DFT results

DFT-PBEsol run on GaAlP2 in P-4m2 finished: C13 = 63.13 GPa, C33 = 131.1 GPa, C44 = 62.87 GPa, Hill-averaged Poisson ratio = 0.259, empirically predicted hardness H_V = 7.430 GPa, longitudinal wave speed c_L in a polycrystal = 6.829 km/s
DFT-PBEsol run on trigonal lithium zirconium nitride in P-3m1, +1.6% (0001) biaxial strain finished: C13 = 54.00 GPa, C33 = 203.8 GPa, C44 = 105.0 GPa, total energy per atom referenced to zero strain = 6.097 meV per atom, mean biaxial stress (tension positive) = 6.046 GPa, Hill-averaged Poisson ratio = 0.160
DFT-PBEsol run on 2H-zinc monosulfide, -1% (0001) biaxial strain finished: C13 = 50.98 GPa, C33 = 159.0 GPa, C44 = 27.90 GPa, total energy per atom referenced to zero strain = 2.462 meV per atom, mean biaxial stress (tension positive) = -1.655 GPa, Hill-averaged Poisson ratio = 0.322 [expt.: unstrained ZnS (P63mc): C13 = 50.9 GPa, C33 = 140.8 GPa, C44 = 28.6 GPa, Poisson's ratio = 0.31 (single crystal)]
DFT (LDA) run on tetragonal IrCuAl2 in P4/mmm finished: C13 = 162.7 GPa, C33 = 233.8 GPa, C44 = 121.5 GPa, Hill-averaged Poisson ratio = 0.307, longitudinal wave speed c_L in a polycrystal = 5.522 km/s, isotropic aggregate V_S = 2.915 km/s
DFT-PBEsol run on rhombohedral GaAlN2 in R3m, +0.8% (0001) biaxial strain finished: C13 = 79.85 GPa, C33 = 398.0 GPa, C44 = 96.38 GPa, total energy per atom referenced to zero strain = 1.849 meV per atom, mean biaxial stress (tension positive) = 3.633 GPa, Hill-averaged Poisson ratio = 0.251
DFT-PBEsol run on hexagonal YGa2 in P6/mmm finished: C13 = 46.21 GPa, C33 = 97.76 GPa, C44 = 63.09 GPa, Hill-averaged Poisson ratio = 0.208, longitudinal wave speed c_L in a polycrystal = 5.062 km/s, isotropic aggregate V_S = 3.073 km/s
DFT (r2SCAN) run on tetragonal TiTaC2 in P4/mmm finished: C13 = 120.5 GPa, C33 = 686.9 GPa, C44 = 208.9 GPa, direction-averaged ω_p = 6.431 eV, unscreened plasma energy in the basal plane = 6.418 eV, bare c-axis plasma frequency ω_p,c = 6.457 eV
DFT (r2SCAN) run on trigonal HfMoSi in P3m1 finished: C13 = 128.9 GPa, C33 = 247.7 GPa, C44 = 77.53 GPa, direction-averaged ω_p = 3.941 eV, unscreened plasma energy in the basal plane = 4.289 eV, bare c-axis plasma frequency ω_p,c = 3.130 eV
DFT-PBEsol run on tetragonal CoNiSn2 in P4/mmm finished: C13 = 114.3 GPa, C33 = 182.2 GPa, C44 = 19.94 GPa, direction-averaged ω_p = 4.714 eV, unscreened plasma energy in the basal plane = 4.899 eV, bare c-axis plasma frequency ω_p,c = 4.320 eV
DFT-PBEsol run on trigonal GaBNP in P3m1, +2.4% (0001) biaxial strain finished: C13 = 39.73 GPa, C33 = 405.7 GPa, C44 = 82.88 GPa, total energy per atom referenced to zero strain = 16.33 meV per atom, mean biaxial stress (tension positive) = 9.085 GPa, Hill-averaged Poisson ratio = 0.184
DFT-PBEsol run on trigonal CSi3 in P3m1 finished: C13 = 92.18 GPa, C33 = 309.1 GPa, C44 = 64.29 GPa, Hill-averaged Poisson ratio = 0.285, empirically predicted hardness H_V = 8.246 GPa, longitudinal wave speed c_L in a polycrystal = 8.119 km/s
DFT-PBEsol run on AlB2-type scandium diboride in P6/mmm finished: C13 = 75.59 GPa, C33 = 382.8 GPa, C44 = 196.1 GPa, Hill-averaged Poisson ratio = 0.119, longitudinal wave speed c_L in a polycrystal = 11.23 km/s, isotropic aggregate V_S = 7.386 km/s
DFT-PBEsol run on rutile SnO2 in P42/mnm, -2.4% biaxial strain in the (001) plane finished: C13 = 168.5 GPa, C33 = 404.9 GPa, C44 = 98.53 GPa, total energy per atom referenced to zero strain = 13.62 meV per atom, mean biaxial stress (tension positive) = -7.408 GPa, Hill-averaged Poisson ratio = 0.328 [expt.: unstrained SnO2 (P42/mnm): C33 = 449.6 GPa (single crystal), C44 = 103.7 GPa (single crystal), Poisson's ratio = 0.291 (polycrystal, 293 K); unstrained SnO2 (cassiterite (rutile structure), P42/mnm): C13 = 155.5 GPa (298 K)]
DFT-PBEsol run on MoSi2-type AlAu2 in I4/mmm finished: C13 = 142.5 GPa, C33 = 218.2 GPa, C44 = 49.02 GPa, direction-averaged ω_p = 7.373 eV, unscreened plasma energy in the basal plane = 7.852 eV, bare c-axis plasma frequency ω_p,c = 6.308 eV
DFT-PBEsol run on tetragonal NiCuIn in I4mm finished: C13 = 129.8 GPa, C33 = 175.6 GPa, C44 = 69.51 GPa, direction-averaged ω_p = 6.871 eV, unscreened plasma energy in the basal plane = 6.639 eV, bare c-axis plasma frequency ω_p,c = 7.313 eV
DFT (r2SCAN) run on trigonal ScGaAlN3 in P3m1 finished: C13 = 91.99 GPa, C33 = 541.2 GPa, C44 = 127.9 GPa, Hill-averaged Poisson ratio = 0.241, longitudinal wave speed c_L in a polycrystal = 9.143 km/s, isotropic aggregate V_S = 5.341 km/s